Q: What does rVV10 give for a sheet of CrSeBr in P3m1 (1 layer) (remark: doubtful)?
A: The ionisation energy is 5.6 eV.

Q: What does r2SCAN give for a (100) slab of TaAsO5 (thickness t ≈ 10 Å (ordered-cell indices), S substitution at the outermost O sites)?
A: The ionisation energy is 6.5 eV.

Task: estimate the HSEsol result for Zn2HgMgS4 (11-20) in R3m, #160 (film thickness 9.8 Å).
Answer: ionisation energy 6.4 eV

Q: What does LDA give for wurtzite gallium phosphide (11-20) in P63mc, #186 (film thickness 7.7 Å)?
A: The ionisation energy is 5.6 eV.
Experimentally, GaP (F-43m) has an ionisation energy of 5.86 eV.

Q: What does HISS give for a (110) film of B4CO4 (about 12 Å thick (on the ordered crystal's own axes))?
A: The ionisation energy is 8.6 eV.

Task: estimate the PBEsol result for ordered Ga0.5Al0.5N (100) in Pca21, #29 (film thickness 8.2 Å).
Answer: ionisation energy 5.7 eV

Q: What does rev-vdW-DF2 give for ordered Cd0.5Zn0.5S (110) in Pmn21, #31 (film thickness 6.8 Å)?
A: The ionisation energy is 6.0 eV.

Q: What does LDA give for Br substituting for Cl in a sheet of Li2HfCl6 (1 in 24)?
A: The ionisation energy is 8.1 eV.

Task: estimate the r2SCAN result for AgRbO2 (100) in Cmcm, #63 (film thickness 4.6 Å).
Answer: ionisation energy 3.7 eV

Task: estimate the LDA result for Cd3PbS4 (010) in Cm, #8 (film thickness 8.4 Å).
Answer: ionisation energy 5.4 eV

Task: estimate the r2SCAN result for the (001) surface plane of lanthanum tantalate (LaTaO4) in I41/a, #88 (film thickness 11.5 Å).
Answer: ionisation energy 7.1 eV

Q: What does TPSS give for the (001) surface of α-CsReO4 in I41/amd (7.3 Å film)?
A: The ionisation energy is 7.3 eV.

Task: estimate the LDA result for LaCO (010) in C2/m, #12 (film thickness 7.9 Å).
Answer: ionisation energy 4.8 eV

Q: What does HSE06 give for Al2MgBa2As4 (010) in C2/m, #12 (film thickness 8.1 Å)?
A: The ionisation energy is 3.7 eV.

Task: estimate the r2SCAN result for LaCsSTe (11-20) in R3m, #160 (film thickness 4.5 Å).
Answer: ionisation energy 4.8 eV

Q: What does HSE12 give for the (100) surface plane of aluminium sulfide (Al2S3) in C2/m, #12 (film thickness 14.9 Å)?
A: The ionisation energy is 7.1 eV.

Q: What does r2SCAN+D4 give for Mg3SSe2 (001) in Immm, #71 (film thickness 11.4 Å)?
A: The ionisation energy is 5.2 eV.

Task: estimate the r2SCAN+D3(BJ)-ATM result for ordered In0.8Ga0.2As (100) in I-4m2, #119 (film thickness 8.5 Å).
Answer: ionisation energy 5.1 eV

Task: estimate the rVV10 result for an ultrathin sheet of TiZr2Se6 in P-31m, #162 (1L nanosheet).
Answer: ionisation energy 5.5 eV

Task: estimate the r2SCAN+D3(BJ)-ATM result for the (11-20) surface of ScSH in P-6m2 (6.9 Å film).
Answer: ionisation energy 5.5 eV

Q: What does HSE06 give for rutile titanium dioxide (110) (film thickness 9.8 Å)?
A: The ionisation energy is 8.3 eV.
Measurements on it find an ionisation energy of 8.2 eV ((110) face).

Q: What does HSE06 give for Ga4NP2As (010) in Cm, #8 (film thickness 3.7 Å)?
A: The ionisation energy is 6.2 eV.

Task: estimate the LDA result for an ultrathin sheet of ZrBrCl.
Answer: ionisation energy 4.6 eV

Task: estimate the r2SCAN result for Al2GaN3 (10-10) in P31m, #157 (film thickness 9.4 Å).
Answer: ionisation energy 6.0 eV